First-principles data

PrCuSi in P6_3/mmc
functional: r2SCAN
volume: 20.8 Å³ per atom
experimental value: volume 20.35 Å³/atom (diffraction)